Calculated properties

According to MACE-MPA-0 (machine-learned potential), LuHf<sub>2</sub>NbO<sub>8</sub> (space group Cmm2, no. 35) has a lowest optical phonon frequency at Γ (imaginary shown as negative) of 52.92 cm^-1. At the MACE-MPA-0 (machine-learned potential) level, Ga2BAs3 (space group P3m1) (+1% biaxial strain in the (0001) plane) shows a lowest optical phonon frequency at Γ (imaginary shown as negative) of 58.50 cm^-1. According to rigid-ion Morse (force field), 2H-ScCuO<sub>2</sub> has a lowest optical phonon frequency at Γ (imaginary shown as negative) of -40.96 cm^-1. At the PET-MAD-S 1.6 (machine-learned potential) level, HfNF (space group F-43m) shows a lowest optical phonon frequency at Γ (imaginary shown as negative) of 224.4 cm^-1. According to GGA-PBEsol, YNi2Si2 (space group I4/mmm) (on the lattice of YPd2Si2) has a lowest optical phonon frequency at Γ (imaginary shown as negative) of 107.4 cm^-1. At the PET-OMat-S (machine-learned potential) level, CdZnSSe (space group P3m1, no. 156) (-2.4% axial strain along [0001] at fixed cross-section) shows a lowest optical phonon frequency at Γ (imaginary shown as negative) of 44.43 cm^-1. According to PET-OMat-S (machine-learned potential), MoSi2-type Au2Al (space group I4/mmm) (-3% uniaxial strain along [001], other dimensions held) has a lowest optical phonon frequency at Γ (imaginary shown as negative) of 91.64 cm^-1. At the PET-OMat-S (machine-learned potential) level, Ni<sub>2</sub>W<sub>3</sub> (space group Immm, no. 71) shows a lowest optical phonon frequency at Γ (imaginary shown as negative) of 52.02 cm^-1. At the r²SCAN level, CdAl (space group R-3m) (remark: doubtful: the k-mesh, or the interpolation on it, may be too coarse) shows a lowest optical phonon frequency at Γ (imaginary shown as negative) of 66.29 cm^-1. At the rigid-ion Morse (force field) level, ordered Sr<sub>0.5</sub>Ca<sub>0.5</sub>O (space group R-3m, no. 166) (external pressure of 6 GPa) shows a lowest optical phonon frequency at Γ (imaginary shown as negative) of 182.7 cm^-1. At the PET-MAD-S 1.6+D3(BJ) (machine-learned potential) level, GaAl<sub>2</sub>NP<sub>2</sub> (space group P3m1, no. 156) shows a lowest optical phonon frequency at Γ (imaginary shown as negative) of 92.05 cm^-1. At the PET-OMat-S (machine-learned potential) level, HfCoSi<sub>4</sub> (space group Amm2, no. 38) shows a lowest optical phonon frequency at Γ (imaginary shown as negative) of -46.81 cm^-1. According to PBE+D4, a 2D form of Bi<sub>2</sub>Te<sub>3</sub> has a lowest optical phonon frequency at Γ (imaginary shown as negative) of 37.17 cm^-1. According to GGA-PBE, Pb<sub>2</sub>CGe (space group P3m1, no. 156) has a lowest optical phonon frequency at Γ (imaginary shown as negative) of 30.83 cm^-1. According to GGA-PBEsol, AgAuSe (space group P63/mmc) has a lowest optical phonon frequency at Γ (imaginary shown as negative) of -44.27 cm^-1. As measured, SiC (P63mc) has an electronic permittivity of 6.7 (6H, 300 K), a refractive index of 2.7 (6H) and a size of the birefringence of 0.043 (6-layer polytype, at 589 nm, Thibault's sodium-light value). According to GGA-PBE, moissanite-6H (SiC) (initial space group P63mc) has a lowest optical phonon frequency at Γ (imaginary shown as negative) of 140.9 cm^-1, a ⟨ε<sub>∞</sub>⟩ of 7.113, a long-wavelength refractive index n<sub>∞</sub> averaged over polarisation directions of 2.667 and a refractive index difference n<sub>e</sub> − n<sub>o</sub> of 0.045. At the GGA-PBE level, CuAu-ordered GaP<sub>0.5</sub>As<sub>0.5</sub> (under biaxial strain of +1% in the (001) plane) shows a lowest optical phonon frequency at Γ (imaginary shown as negative) of 90.15 cm^-1. According to MACE-MPA-0 (machine-learned potential), IrCo2NiSi4 (space group Pm) (remark: doubtful: it relaxed to a cell whose proportions differ from the given one's by over 8%) has a lowest optical phonon frequency at Γ (imaginary shown as negative) of 113.7 cm^-1. According to GGA-PBE, ordered Mg<sub>0.5</sub>Cd<sub>0.5</sub>Se (space group R3m, no. 160) has a lowest optical phonon frequency at Γ (imaginary shown as negative) of 44.62 cm^-1. At the PET-MAD-S 1.6 (machine-learned potential) level, In<sub>2</sub>GaNAs<sub>2</sub> (space group Imm2, no. 44) shows a lowest optical phonon frequency at Γ (imaginary shown as negative) of 48.00 cm^-1. At the optB88-vdW level, 3R-InSe (+3% axial strain in the [0001] direction) shows a lowest optical phonon frequency at Γ (imaginary shown as negative) of 39.89 cm^-1. At the SevenNet-l3i5 (machine-learned potential) level, a sheet of WSe2 (+1% biaxial strain in its plane) shows a lowest optical phonon frequency at Γ (imaginary shown as negative) of 127.2 cm^-1. At the MACE-MPA-0 (machine-learned potential) level, Pt<sub>2</sub>ZnAg (space group P4/mmm, no. 123) (under biaxial strain of -1% in the (001) plane) shows a lowest optical phonon frequency at Γ (imaginary shown as negative) of 92.42 cm^-1. According to PET-OMat-S (machine-learned potential), ordered Sn<sub>0.1</sub>Si<sub>0.9</sub> (space group Imm2, no. 44) has a lowest optical phonon frequency at Γ (imaginary shown as negative) of 76.10 cm^-1.